Calculated properties

| Compound | Symmetry | Case | Theory | Remark | Result | expt. |
|---|---|---|---|---|---|---|
| ScBiFe₂O₆ | No. 146 | spin-polarized, FM | DFT-LDA | - | a 5.222 Å; lattice parameter c 13.40 Å; density 7.265 g/cm3; mean NN distance 1.963 Å | - |
| ordered Sc₀.₇₅In₀.₂₅N | No. 12 | - | PET-OMat-S (machine-learned potential) | - | volume per atom 11.9 A^3/atom | - |
| AgNiPbO₄ | No. 74 | - | r2SCAN meta-GGA | - | largest local spin magnetic moment μ_spin 1.300 Bohr magnetons | - |
| Li6FePb2 | P-62m | - | MACE-MPA-0 (machine-learned potential) | - | ΔEf 0.02 eV per atom | - |
| ordered Sn₀.₁₂₅Ge₀.₈₇₅ | No. 38 | - | GFN1-xTB (tight binding) | - | calculated energy gap 0.00 eV | Sn0.125Ge0.875 (alloy, Fd-3m): band gap = 0.46 eV (film, 295 K, photoluminescence peak) |
| ordered Ba₀.₅Sr₀.₅O₂ | No. 97 | - | GGA-PBEsol | - | effective mass of electrons 0.59 m_0 | - |
| CoAuC₂Se₂ | No. 7 | -0.5% biaxial strain parallel to (001) | GGA-PBE | - | a 5.397 Å; unit-cell parameter b 5.598 Å; lattice parameter c 5.425 Å; density 8.873 g/cm3; mean NN distance 1.996 Å; shortest center-to-vertex distance in the C coordination polyhedron 1.945 Å | - |
| NbCrSi | No. 189 | uniaxial strain ε = +1.6% along [112̄0] | GGA-PBE | - | density of states N(E) averaged over approximately EF ± 0.2 eV 0.546 states/eV per atom; strain energy 2.744 meV/atom; uniaxial stress (+ tensile, − compressive) 4.130 GPa | - |
| PHF2 | P212121 | - | rev-vdW-DF2 | doubtful | hole conductivity effective mass (directional harmonic mean) 1.569 m_0 | - |
| zinc silicon nitride (ZnSiN₂) | No. 160 | - | SevenNet-0 (machine-learned potential) | - | c44 62.82 GPa; Voigt-Reuss-Hill Poisson ratio ν_VRH 0.310; vL (polycrystal) 7.751 km s⁻¹; transverse acoustic velocity vT in polycrystalline form 4.071 km s⁻¹; ΘD (elastic) 612.8 K | - |
| NaLaHf₂O₆ | No. 38 | at a pressure of 2 GPa | GGA-PBE | - | hole conductivity effective mass (directional harmonic mean) 1.436 m_0 | - |
| Ge2SnSiO8 | Pm | +0.5% biaxial strain in the (001) plane | PET-OMat-S+D3(BJ) (machine-learned potential) | - | volume per atom 9.9 A^3/atom | - |
| Ir₂Ni₆GeSi₇ | No. 6 | -0.5% biaxial strain parallel to (001) | r2SCAN meta-GGA | - | d_max from Ir to its first coordination shell 2.900 Å; out-of-plane strain normal to (001) 0.518 % | - |
| TaSiC₂ | No. 156 | - | PET-OMat-S (machine-learned potential) | - | volume per atom 12.4 A^3/atom | - |
| Nb₂MnB₂ | No. 127 | - | GGA-PBEsol | - | net magnetization 0.08 μB/atom | - |
| Y₂GeTiO₆ | No. 155 | - | PW91 | - | effective mass of electrons 3.81 m_0 | - |
| Mn3Se2 | P4mm | - | GGA-PBEsol | - | a 3.603 Å; lattice parameter c 5.804 Å; density 7.112 g/cm3; mean NN distance 2.399 Å; shortest center-to-vertex distance in the Mn coordination polyhedron 2.374 Å; d_max from Mn to its first coordination shell 2.571 Å | - |
| ordered Ge₀.₇₅Sn₀.₂₅ | No. 115 | -1% biaxial strain parallel to (100) | WC | - | density of states N(E) averaged over approximately EF ± 0.2 eV 0.064 states/eV per atom | - |
| TiVO₄ | No. 47 | -1% biaxial strain parallel to (001) | GGA-PBEsol | - | net magnetization 0.17 μB/atom | - |
| YGa₃O₆ | No. 146 | -3% biaxial strain parallel to (0001) | GGA-PBEsol | doubtful: it includes the strain energy of another functional's geometry | strain energy 8.259 meV/atom | - |
| ZrVMnOs | F-43m | - | GGA-PBE | - | ΔEf -0.24 eV per atom | - |
| BiGaPSb | No. 25 | - | PET-OMAD-S (machine-learned potential) | - | polycrystalline shear modulus in the Voigt-Reuss-Hill approximation 14.00 GPa; Young's modulus (Voigt–Reuss–Hill average) 37.76 GPa; Voigt-Reuss-Hill Poisson ratio ν_VRH 0.349; vL (polycrystal) 3.011 km s⁻¹; transverse acoustic velocity vT in polycrystalline form 1.452 km s⁻¹; ΘD (elastic) 162.0 K | - |
| RhCu | No. 221 | at a pressure of 12 GPa | PET-OMAD-S (machine-learned potential) | - | enthalpy with the Cmmm phase taken as zero 6.240 meV/atom | - |
| Mo₂NbCN₂ | No. 156 | - | GGA-PBE | - | ΔEf -0.52 eV per atom | - |
| β-InSe | P63/mmc | - | PBE0 | - | calculated direct band gap 1.782 eV | band gap = 1.34 eV (as the energy of the lowest free exciton, at 17 K, by optical absorption, on a single crystal) |
| ordered In₀.₄Ga₀.₆P | No. 160 | - | GFN1-xTB (tight binding) | - | bulk elastic modulus 71 GPa | - |
| Ag₃Pd₃Sn₂ | No. 6 | - | SevenNet-0 (machine-learned potential) | without LO-TO splitting | highest-frequency Γ mode without LO–TO splitting 155 1/cm | - |
| SnGeSeTe | - | two-dimensional (2D) nanosheet, uniaxially strained by +1% along a shortest lattice vector | rev-vdW-DF2 | doubtful | ionisation energy 4.92 eV | - |
| Y₂In | No. 194 | - | PBE+rVV10L | - | density of states N(E) averaged over approximately EF ± 0.2 eV 1.308 states/eV per atom | - |
| RuAl₂Co | No. 225 | at a pressure of 5 GPa | r2SCAN meta-GGA | - | calculated energy gap 0.00 eV | - |
| ZrMn | No. 65 | keeping the NbMn lattice | GGA-PBE | - | mean NN distance 2.583 Å; mean Zr-site bond distance (CN = 14) 2.850 Å | - |
| GaAlO₃ | No. 8 | +1% biaxial strain parallel to (100) | GGA-PBEsol | - | a 11.95 Å; unit-cell parameter b 3.013 Å; lattice parameter c 5.780 Å; density 4.767 g/cm3; mean NN distance 1.832 Å; shortest center-to-vertex distance in the Ga coordination polyhedron 1.827 Å | - |